Calculated properties

DFT-LDA run on Ta-Ti-Pt compound TaTiPt10 (Pmmm) (remark: doubtful: it includes the strain energy of another functional's geometry) finished: formation energy = -0.56 eV per atom
PET-OMat-S (machine-learned potential) run on MgSc5Ni3Ag3 (Imm2) finished: formation energy = -0.32 eV per atom
TPSS run on SrSnZnSb2 (strontium tin zinc antimonide) (Cmc21) (remark: doubtful: it includes the strain energy of another functional's geometry) finished: formation energy = -0.43 eV per atom
SCAN run on Ir-Ag-Cu-Ga compound IrAgCu2Ga4 (P3m1) (remark: doubtful: it includes the strain energy of another functional's geometry) finished: formation energy = -0.18 eV per atom
HSE06 hybrid DFT run on CsNaCd2Sb2 (P-3m1) (remark: doubtful: it includes the strain energy of another functional's geometry) finished: formation energy = -0.43 eV per atom
revTPSS run on Tl2PbMo2O8 (thallium lead molybdenum oxide) (R-3m) (remark: doubtful: it includes the strain energy of another functional's geometry) finished: formation energy = -1.56 eV per atom
DFT (PBEsol) run on chromium dinitride (CrN2) (P-6m2) finished: formation energy = -0.57 eV per atom
HSE06 hybrid DFT run on GeRe2Si (P21) finished: formation energy = -0.12 eV per atom
SevenNet-l3i5 (machine-learned potential) run on Hf-Mn-Rh-Fe compound HfMnRhFe (P-42m) finished: formation energy = -0.34 eV per atom
RPA@r2SCAN run on Au-Cu compound AuCu3 (Pmm2) finished: formation energy = -0.02 eV per atom [observed: AuCu3 (Pm-3m): formation enthalpy -29 kJ/mol (320 K)]
PET-OMAD-S (machine-learned potential) run on AsCa3Hg2P3 (Cm) finished: formation energy = -0.74 eV per atom
WC run on niobium iron antimonide (NbFeSb) (P63mc) (remark: doubtful: it includes the strain energy of another functional's geometry) finished: formation energy = -0.21 eV per atom
TM run on Au-Ag compound Au5Ag (P-62m) finished: formation energy = -0.02 eV per atom
DFT-LDA run on Cr-Pt-Ag compound CrPt9Ag2 (P4/mmm), FM (remark: doubtful: it includes the strain energy of another functional's geometry) finished: formation energy = -0.05 eV per atom
r2SCAN meta-GGA run on ScFeSi (scandium iron silicide) (Pnma) finished: formation energy = -0.53 eV per atom
DFT (PBEsol) run on LaCoGe (lanthanum cobalt germanide) (P4/nmm) finished: formation energy = -0.65 eV per atom